Calculations on a (110)-oriented film of AlAs (approximately 14 Å thick) with HSE06@PBE yield a CBM depth below vacuum of 4.3 eV.

With DFT (PBEsol), we obtain for the (101̄0) surface plane of trigonal Pd₂NiCo₃Fe₃ [P31m, trigonal] (thickness t = 11.5 Å) an average nearest-neighbor distance ⟨d_NN⟩ of 2.419 Å, a film thickness (nucleus to nucleus) of 10.48 Å and a shortest interatomic distance of 2.288 Å.

With r²SCAN+D3(BJ), we obtain for an isolated sheet of monoclinic Sn₂AsPCl₂ [Pm, monoclinic] (1 ML) an energy of cleavage of 0.2 J/m^2.

With MACE-MPA-0 (machine-learned potential), we obtain for rhombohedral CdZnSiGeO₆ [R3, rhombohedral] a B_0 of 187 GPa.

With HSE06@PBE, we obtain for the (112̄0) surface plane of rhombohedral B₂NP [R3m, rhombohedral] (thickness t = 7.2 Å) a calculated E_g^dir of 1.776 eV.

With DFT-LDA, we obtain for an isolated sheet of rhombohedral VGe₂As [R3m, rhombohedral] (2 ML) a vacuum work function of 4.8 eV.

With HSE06@PBE, we obtain for a neutral S vacancy in Li3PS4 [I-42m] (32-atom cell) a calculated maximum gap around the Fermi energy of 3.232 eV and a calculated ε(lowest unoccupied) − ε(highest occupied) of 3.232 eV.

Calculations on cubic AgCu₃Cl₄ [P4̄3m, cubic] with GFN1-xTB (tight binding) yield a calculated E_g of 1.7 eV.

Calculations on the (010) surface plane of orthorhombic NiCoSi₂ [Pmc2₁, orthorhombic] (thickness t = 17.5 Å) with DFT-LDA yield a vacuum work function of 4.2 eV.

Calculations on the (100) surface of HfO2 [P42/nmc] (3.6 Å film) with r2SCAN meta-GGA yield a surface energy σ of 1.1 J/m^2.

With DFT (PBE), we obtain for Nb_W⁰ in hexagonal AlWNbC [P6̄m2, hexagonal] (32-atom supercell) an electronic density of states near the Fermi level (within about 0.4 eV) of 0.434 states/eV per atom.

Calculations on the (110) surface plane of tetragonal LiBO₂ (thickness t = 7.4 Å) with PW91 yield a CBM depth below vacuum of 1.1 eV.

With DFT (PBE), we obtain for the (100) surface of Na3PSe4 [P-421c] (18.4 Å film) a valence band maximum below the vacuum level of 5.4 eV.

With MACE-MPA-0 (machine-learned potential), we obtain for monoclinic W₃Ge₂Si₄ [C2/m, monoclinic] (remark: without LO-TO splitting) a highest phonon wavenumber at q = 0 (without LO–TO splitting) of 386 1/cm.

With revTPSS, we obtain for Cl substituting for Te in 2H-MoTe2 [P63/mmc] (1 in 16) (remark: doubtful: it includes the strain energy of another functional's geometry) a ΔE_sub of 0.2 eV.

Experiment gives CdS (F-43m) a volume of 24.81 Å³/atom (diffraction). Calculations on zinc-blende CdS [F-43m] with DFT (PBEsol) yield an average volume per atom of 25 Å³/atom.

Calculations on the (100) surface of VCoSi [Pnma] (11.8 Å film) with DFT (PBEsol) yield an electronic density of states near the Fermi level (within about 0.2 eV) of 0.742 states/eV per atom.

Calculations on an isolated sheet of ZrWS₃Se with DFT (PBEsol) yield an electronic density of states near the Fermi level (within about 0.4 eV) of 0.501 states/eV per atom.

As measured, ZrAl3 (I4/mmm) has a formation enthalpy of -206.4 kJ/mol (D023 tetragonal (tI16), 298 K, solution calorimetry in liquid Al). Calculations on D023 ZrAl3 [I4/mmm] with r2SCAN meta-GGA (remark: doubtful: it includes the strain energy of another functional's geometry) yield a formation energy from the elements of -0.5 eV atom⁻¹.

Calculations on the (11-20) surface of InGaPAs [P3m1] (8.3 Å film) with HSE06@PBE yield a calculated E_g of 2.0 eV.

With DFT-LDA, we obtain for the (001) surface plane of orthorhombic MoGe₂ [Pnma, orthorhombic] (thickness t = 8.5 Å) (remark: doubtful: it includes the strain energy of another functional's geometry) a surface energy σ of 2.6 J/m^2.

Calculations on I_Te (6-fold site) in a sheet of AlInSTe₂ (12.5% I doping) with DFT (PBE) yield an electronic density of states near the Fermi level (within about 0.4 eV) of 0.262 states/eV per atom.

Calculations on the (112̄0) surface plane of rhombohedral TaLi₂SbO₆ [R3̄, rhombohedral] (thickness t = 5.2 Å) with DFT (PBE) yield a valence band maximum below the vacuum level of 6.6 eV.

Calculations on a neutral Ni-on-Co antisite in Ru2CoNiAl4 [R-3m] (32-atom cell, from the pure elements) with DFT (PBE) (remark: doubtful: it includes the strain energy of another functional's geometry) yield an energy of formation of -0.2 eV.